rhombohedral CaZnBr2 (R-3m, no. 166), constrained to the CaHgBr2 lattice / DFT-HSE06 / calculated smallest direct gap: 3.374 eV
orthorhombic Mg2GeO4 (Imma, no. 74), external pressure of 16 GPa / DFT-PBEsol / calculated smallest direct gap: 3.402 eV [expt.: Mg2GeO4 (spinel, Fd-3m): optical gap 5.1 eV (film, spectroscopic ellipsometry)]
tetragonal MgAg2SiS4 (I-42m, no. 121) / DD-r2SCANH / calculated smallest direct gap: 3.150 eV
paraelectric BaAl2O4, +0.75% uniaxial strain parallel to [1-100] / B3LYP+SOC / calculated smallest direct gap: 6.000 eV / ΔE vs. the undeformed cell: 0.308 meV per atom / σ_uniaxial (tensile > 0): 0.861 GPa [expt.: BaAl2O4 (P63): optical gap 6.5 eV (roughly, at 10 K, by ultraviolet excitation spectroscopy, on a powder)]
Au2SbAsS4 (P1), -3% biaxial strain in the (010) plane / DFT-PBEsol / calculated smallest direct gap: 1.092 eV
cubic Rb2AgRhF6 (Fm-3m, no. 225), constrained to the Cs2AgRhF6 lattice / DD-r2SCANH / calculated smallest direct gap: 6.116 eV
rhombohedral Rb3LuCl6 (R-3, no. 148) / HISS / calculated smallest direct gap: 7.192 eV / directionally averaged hole effective mass (harmonic mean): 4.535 m_e / Hill-averaged shear modulus G_H: 5.64 GPa / E_VRH: 14.98 GPa / elastic constant C11: 26.78 GPa / elastic constant C12: 13.80 GPa
tetragonal ordered Cd0.25Zn0.75Se (P-4m2, no. 115) / DFT-PBEsol / calculated smallest direct gap: 0.943 eV [expt.: Cd0.25Zn0.75Se (alloy, F-43m): band gap 2.46 eV (film, 15 K, photoluminescence)]
rhombohedral AlTe (R-3m, no. 166), starting from the R-3m structure / HSE06+D3(BJ) / calculated smallest direct gap: 2.248 eV
monoclinic ZnBr3 (C2, no. 5) / DD-PBE0 / calculated smallest direct gap: 4.586 eV
monoclinic ordered GeS0.5Te1.5 (Cm, no. 8), (001) in-plane biaxial strain of +1.6% / HISS (remark: doubtful: a label or description may not fit the structure that was computed) / calculated smallest direct gap: 1.185 eV
trigonal HfZrPtSe6 (P3m1, no. 156), (0001) in-plane biaxial strain of -1% / DFT-HSE06 / calculated smallest direct gap: 1.513 eV
trigonal ordered Cd0.2Zn0.8Te (P3m1, no. 156) / DD-RSH-CAM / calculated smallest direct gap: 2.170 eV
Mg3ZnO4 (C2/m) / HSEsol / calculated smallest direct gap: 5.537 eV
trigonal In3Al3NP5 (P3m1, no. 156) / DFT-HSE06 / calculated smallest direct gap: 0.298 eV
hexagonal ordered W0.25Mo0.75S2 (P-6m2, no. 187) / HISS / calculated smallest direct gap: 1.931 eV
triclinic Te2O3F2 (P-1, no. 2), (001) in-plane biaxial strain of +1% / vdW-DF-cx / calculated smallest direct gap: 3.578 eV
Sn4S2SeTe (P4mm) / DFT-HSE06 / calculated smallest direct gap: 0.345 eV
tetragonal PbF4 (I4/mmm, no. 139), (001) in-plane biaxial strain of +1.5% / HSE06@PBE / calculated smallest direct gap: 4.063 eV
monoclinic Sc2GeTe4 (C2/m, no. 12) / DFT-HSE06 / calculated smallest direct gap: 1.174 eV
tetragonal RbKCdO2 (I4mm, no. 107) / DFT-HSE06 / calculated smallest direct gap: 2.942 eV
tetragonal RbInTe2 (I4/mcm, no. 140) / M05-2X / calculated smallest direct gap: 4.698 eV
MgPb2S2Se (I4/mmm), at 8 GPa / DFT-HSE06 / calculated smallest direct gap: 1.429 eV
monoclinic InGa2AlP2As2 (Cm, no. 8) / DD-PBE0 / calculated smallest direct gap: 1.452 eV